First-principles data

C$_9$LaW$_8$ (space group R3m), two solute atoms far from each other by DFT (r2SCAN) -> DOS within ~0.4 eV of E$_F$ 0.344 states/eV per atom
Al$_3$BNP$_3$ (space group P1) by DFT (PBEsol) (remark: doubtful: it relaxed to a cell whose proportions differ from the given one's by over 8%) -> V/N 15.5 Å^3/atom
BaMgS2 (space group Pnma), (100) surface, 7.1 Å film by r2SCAN+SOC (remark: doubtful: it includes the strain energy of another functional's geometry) -> specific surface energy 0.62 J/m2
CuF$_4$Na$_2$ (space group P2$_1$/c) by CHGNet 0.3.0 (machine-learned potential) -> V/N 12.8 Å^3/atom; vs expt.: volume 12.26 Å³/atom (diffraction)
CuFeI$_4$ (space group C2), substitutional Cd on the Fe site, on 1 of 6 sublattice sites by DFT (LDA) -> total spin magnetic moment of the cell 4.006 Bohr magnetons, maximum atom-resolved spin moment 3.607 Bohr magnetons
ordered Cd$_{0.5}$Hg$_{0.5}$Se$_{0.5}$Te$_{0.5}$(11$\bar{2}$0) slab (space group R3m), 6.7 Å slab by HSEsol -> calculated band gap E$_g$ 1.60 eV
Mg2Pd (space group I4/mcm), (100) surface, 12.6 Å film by DFT (LDA) (remark: doubtful: it includes the strain energy of another functional's geometry) -> specific surface energy 1.38 J/m2
AlSc$_6$Sn (space group P4/mmm), substitutional Sb on the Sn site, on 1 of 4 sublattice sites by DFT (r2SCAN) -> length of lattice vector a 4.463 angstrom, c 8.944 angstrom, average distance from the impurity site to the 12 nearest atoms 3.189 angstrom, per-atom volume change ΔV/V$_0$ -0.133 %
CdHg$_2$S$_2$Se (space group C2), substitutional Sb on the Se site, on 1 of 4 sublattice sites by r2SCAN+D3(BJ)-ATM -> substitutional energy 1.35 eV
TiNb3C2N2 (space group R3m), O substituting for C (next to 3 Nb and 3 Ti), 1 in 8 by SevenNet-0 (machine-learned potential) -> substitutional energy -2.59 eV
As$_2$Ga$_5$N$_2$P (space group Cm), neutral Ga-site vacancy (next to 1 N), 30 atoms per supercell, pure elements as reference by BLYP (remark: doubtful: it includes the strain energy of another functional's geometry) -> E$_f$ 0.80 eV
HfS$_3$ (space group P2$_1$/m), substitutional Y on the Hf site, on 1 of 8 sublattice sites by SCAN (remark: doubtful: it includes the strain energy of another functional's geometry) -> substitutional energy 0.27 eV
AlMoTi$_2$(110) slab (space group P4/mmm), 9.1 Å slab by hybrid DFT (HSE06) (remark: doubtful: it includes the strain energy of another functional's geometry) -> specific surface energy 2.36 J/m2
Mg$_3$OSn$_2$Sr$_3$ (space group P1) by DFT (r2SCAN) -> longitudinal wave velocity of the polycrystalline aggregate 3.866 km s⁻¹, shear sound speed (polycrystalline) 2.303 km s⁻¹, θ$_D$ from elastic constants 254.1 K
ZrMoS2Te2 (space group Cm), Ta substituting for Zr, 25% Ta by r2SCAN+D3(BJ) -> length of lattice vector a 13.22 angstrom, lattice parameter b 3.504 angstrom, c 6.107 angstrom, average distance from the impurity site to the 3 nearest atoms 2.439 angstrom, per-atom volume change ΔV/V$_0$ -1.284 %
Ga3AlNP3 (space group R3m), neutral P vacancy (site 3 of 3), 32-atom cell, from the pure elements by optPBE-vdW (remark: doubtful: it includes the strain energy of another functional's geometry) -> E$_f$ 2.61 eV
ordered Sn$_{0.2}$Ge$_{0.8}$Se$_{0.8}$Te$_{0.2}$ (space group Cm), neutral Te interstitial, 30 atoms per supercell, pure elements as reference by hybrid DFT (HSE06) (remark: doubtful: it includes the strain energy of another functional's geometry) -> E$_f$ 2.66 eV
BiSc$_5$Se$_4$ (space group Immm), neutral Se-site vacancy (site 2 of 2), 30 atoms per supercell, pure elements as reference by DFT (r2SCAN) -> E$_f$ 4.28 eV
Al$_4$Ge$_2$La$_2$Ni(101) slab (space group I4/mmm), 12.4 Å slab by hybrid DFT (HSE06) -> workfunction 3.41 eV
CeGeTi (space group I4/mmm) by DFT (r2SCAN) (remark: doubtful: it includes the strain energy of another functional's geometry) -> ΔE$_f$ -0.65 eV atom⁻¹
hexagonal close-packed Al, substitutional Li, on 1 of 36 sublattice sites by DFT (PBEsol) (remark: doubtful) -> DOS within ~0.4 eV of E$_F$ 0.381 states/eV per atom
CuTeSe (space group P213), (110) surface, 8.9 Å film by DFT (PBEsol) -> specific surface energy 0.39 J/m2
FeIn$_{12}$Os$_3$ (space group Amm2) by TM (remark: doubtful: it includes the strain energy of another functional's geometry) -> ΔE$_{mix}$ vs. P42/mnm OsIn$_3$ and P42/mnm FeIn$_3$ 2.906 meV/atom
BaGa$_6$Mg$_2$(100) slab (space group Immm), 6.5 Å slab by AM05 -> calculated band gap E$_g$ 0.00 eV